Calculated properties

ZrCoF6 (No. 87); MACE-MPA-0 (machine-learned potential); volume 16.3 A^3/atom [experimental value: ZrCoF6 (R-3): volume = 15.07 Å³/atom (diffraction)]
CdPtAu6 (I4/mmm); MACE-MPA-0 (machine-learned potential); volume 18.0 A^3/atom
anticotunnite Li2O; PET-MAD-S 1.6+D3(BJ) (machine-learned potential); volume 7.3 A^3/atom [experimental value: Li2O (Fm-3m): volume = 8.23 Å³/atom (diffraction)]
SnZn3Cu12 (No. 123), at 16 GPa; DFT-PBEsol; volume 11.3 A^3/atom